DFT results

Compound	Space group	Case	Functional	Result	lab value
monoclinic Cl3 Cu2 I1 Zn1	Cm	-	DFT-PBEsol	formation energy -0.68 eV per atom	-
trigonal N3 Ti2 Y1	P-3m1	-	HSE03+SOC	density of states within about 0.2 eV of the Fermi level 0.292 states/eV per atom	-
rhombohedral As1 Mg1 Se3	R-3	-	r2SCAN+rVV10	hole mass (harmonic mean over directions) 0.895 m_e	-
monoclinic ordered Ge0.25Si0.75	C2/m	-	DFT-r2SCAN	volume 20.7 Å³ per atom	-
tetragonal plumbous oxide	-	biaxially strained by +3% in the (110) plane, cell otherwise fixed	DFT-HSE06	computed smallest direct gap 3.055 eV	unstrained PbO (P4/nmm): smallest direct gap 2.84 eV (300 K, optical absorption)
cubic As1 Pd1 Sc1	F-43m	-	WC	formation energy -1.07 eV per atom	-
hexagonal Au1 Ni3 Sn2	P6/mmm	-	N12	formation energy -0.21 eV per atom	-
orthorhombic Cu2 Hg1 S2 Se2 Sn1	Fmm2	-	PET-OMAD-S (machine-learned potential)	bulk modulus 65 GPa	-